{"formula": "RhGe", "sg": "Pm-3m", "case": "+4.5% shear strain between [110] and [001]", "xc": "PBE", "density of states within about 0.2 eV of the Fermi level [states/eV per atom]": 1.194, "mean Fermi velocity [10⁵ m/s]": 3.357, "energy relative to the unstrained cell [meV/atom]": 3.300, "shear stress [GPa]": 1.687}
{"formula": "BaSb₂", "sg": "C2/m, monoclinic", "xc": "PBE", "mean Fermi velocity [10⁵ m/s]": 6.141, "energy relative to the P21/m structure [meV/atom]": 61.70}
{"formula": "rock salt tin monosulfide", "sg": "Fm3̄m, cubic", "xc": "LDA", "formation energy [eV per atom]": -0.48, "measured": "SnS (Pnma): formation enthalpy -105 kJ/mol"}
{"formula": "ordered Li₂Mg₀.₅Zn₀.₅Si₀.₅Ge₀.₅O₄", "sg": "Pm, monoclinic", "xc": "PBEsol", "lattice constant a [Å]": 4.968, "lattice constant b [Å]": 6.182, "lattice constant c [Å]": 5.441, "density [g/cm³]": 3.439, "mean distance to the nearest neighbour [Å]": 1.796, "β of the conventional cell [°]": 90.11}
{"formula": "TiSi₂O₆", "sg": "C222, orthorhombic", "case": "at 4 GPa", "xc": "PBEsol", "longest distance from Si to its first shell of neighbours [Å]": 1.617, "change in volume [%]": -3.500}
{"formula": "InPS₄", "sg": "I4̄, tetragonal", "case": "+1% biaxial strain in the (001) plane", "xc": "PBE", "lowest optical phonon at the zone centre (negative if imaginary) [cm⁻¹]": 75.90, "mean electronic relative permittivity": 5.310, "long-wavelength refractive index (mean over directions)": 2.304, "birefringence (extraordinary less ordinary index)": 0.071, "measured": "unstrained InPS4 (I-4): refractive index 2.5125 (at 508.6 nm, along c)"}
{"formula": "NbMoO₅", "sg": "I4mm, tetragonal", "xc": "optB88-vdW", "theoretical band gap [eV]": 0.00}
{"formula": "rutile-type silica", "case": "at 5 GPa", "xc": "PBEsol", "bulk modulus [GPa]": 319, "measured": "SiO2 (rutile, P42/mnm) at ambient pressure: bulk modulus 298 GPa (300 K)"}
{"formula": "PbHf₂SiO₈", "sg": "P2, monoclinic", "xc": "PBE", "electron effective mass [electron masses]": 0.66}
{"formula": "AgYSe₂", "sg": "P3m1, trigonal", "xc": "PBEsol", "lowest optical phonon at the zone centre (negative if imaginary) [cm⁻¹]": 55.25}
{"formula": "ordered MoS₁.₅Te₀.₅", "sg": "P6̄m2, hexagonal", "case": "+2% biaxial strain in the (0001) plane", "xc": "PBE+D3(BJ)", "lattice constant a [Å]": 3.292, "lattice constant c [Å]": 24.80, "density [g/cm³]": 5.932, "mean distance to the nearest neighbour [Å]": 2.497, "shortest distance from S to its first shell of neighbours [Å]": 2.433, "longest distance from S to its first shell of neighbours [Å]": 2.435}
{"formula": "RuNiAl2", "sg": "P4/mmm", "xc": "PET-OMat-S (machine-learned potential)", "shear modulus (Hill average) [GPa]": 97.16, "Young's modulus (Hill average) [GPa]": 244.9, "elastic constant C11 [GPa]": 267.0, "elastic constant C12 [GPa]": 124.2, "elastic constant C13 [GPa]": 113.9, "elastic constant C33 [GPa]": 297.0}
{"formula": "Sb4S3Se3", "sg": "P21/m", "case": "+1% biaxial strain in the (001) plane", "xc": "PBE+D3(BJ)", "theoretical band gap [eV]": 0.77, "measured": "Sb4S3Se3 (alloy, Pnma): band gap 1.33 eV (nanostructure, optical absorption)"}
{"formula": "AgCuIn₂", "sg": "P3m1, trigonal", "xc": "PBEsol", "formation energy [eV per atom]": 0.15}
{"formula": "YReSi", "sg": "P4/nmm, tetragonal", "case": "on the lattice of YMnSi", "xc": "PBE", "density of states within about 0.2 eV of the Fermi level [states/eV per atom]": 0.825}
{"formula": "WTiS3Se", "sg": "P3m1", "xc": "PBE+D3(BJ)", "formation energy [eV per atom]": -1.02}
{"formula": "ordered Cd₀.₅Hg₀.₅ClBr", "sg": "P2₁/m, monoclinic", "case": "-0.8% uniaxial strain along [010]", "xc": "PBE+D3(BJ)", "electron effective mass [electron masses]": 0.35}
{"formula": "LiMn₂Te₄", "sg": "Fd3̄m, cubic", "case": "spins alternating (001) planes", "xc": "LDA", "density of states within about 0.4 eV of the Fermi level [states/eV per atom]": 0.573, "largest spin moment on one atom [μB]": 3.127}
{"formula": "KNa₂AgO₂", "sg": "I4mm, tetragonal", "xc": "PBEsol", "remark": "without LO-TO splitting", "highest zone-center phonon [cm⁻¹]": 535}
{"formula": "CsNaCl2", "sg": "R-3m", "case": "-1.5% biaxial strain in the (0001) plane", "xc": "PBE", "strain normal to the (0001) plane [%]": 1.157}
{"formula": "h-BN", "sg": "P63/mmc", "case": "+0.5% biaxial strain in the (0001) plane", "xc": "r2SCAN+rVV10", "theoretical smallest direct gap [eV]": 4.105, "measured": "BN (hexagonal layered, P63/mmc): smallest direct gap 6.36 eV (film, 300 K, photocurrent excitation spectroscopy)"}
{"formula": "CrNbC2", "sg": "P4/mmm", "xc": "PBEsol", "remark": "without LO-TO splitting", "highest zone-center phonon [cm⁻¹]": 666}
{"formula": "Li2SbNbO6", "sg": "R-3", "case": "-0.75% uniaxial strain along [0001]", "xc": "PBE", "volume [Å³ per atom]": 11.0}
{"formula": "beta-GaS", "sg": "P63/mmc", "case": "+3% biaxial strain in the (0001) plane", "xc": "PBE+D3(BJ)", "strain normal to the (0001) plane [%]": -1.590}
{"formula": "Co₃NiGe₄", "sg": "R3, rhombohedral", "xc": "LDA", "remark": "doubtful: the k-mesh, or the interpolation on it, may be too coarse", "density of states within about 0.2 eV of the Fermi level [states/eV per atom]": 0.424}
{"formula": "MnFeCo₃Ni₃", "sg": "P4̄m2, tetragonal", "case": "-1% biaxial strain in the (001) plane", "xc": "r²SCAN", "density of states within about 0.2 eV of the Fermi level [states/eV per atom]": 0.578, "spin polarisation near the Fermi level [%]": -45.53, "largest spin moment on one atom [μB]": 3.590, "energy relative to the unstrained cell [meV/atom]": 1.942, "mean in-plane stress, positive in tension [GPa]": -2.903}
{"formula": "Hf₂W", "sg": "Cmmm, orthorhombic", "xc": "PBE", "remark": "doubtful: it includes the strain energy of another functional's geometry", "formation energy [eV per atom]": 0.20}
{"formula": "Ge₂COS", "sg": "Cc, monoclinic", "case": "-1.5% biaxial strain in the (001) plane", "xc": "PBE0@PBE", "theoretical band gap [eV]": 3.35}
{"formula": "Bi₃AsSe₆", "case": "2D sheet, +2.4% uniaxial strain along a shortest lattice vector", "xc": "PBE0@PBE", "theoretical smallest direct gap [eV]": 2.174}
{"formula": "ordered Zn₀.₅Hg₀.₅Se₀.₇₅Te₀.₂₅", "sg": "Pm, monoclinic", "case": "-2.4% uniaxial strain along [100]", "xc": "PBEsol", "energy relative to the unstrained cell [meV/atom]": 3.675, "uniaxial stress, positive in tension [GPa]": -1.802}
{"formula": "Pt₂CuAl₆", "sg": "P3̄m1, trigonal", "case": "at 4 GPa", "xc": "r²SCAN", "volume [Å³ per atom]": 16.2}
{"formula": "half-Heusler TiNiSi", "case": "+1.6% uniaxial strain along [111]", "xc": "HSEsol", "theoretical smallest direct gap [eV]": 1.660}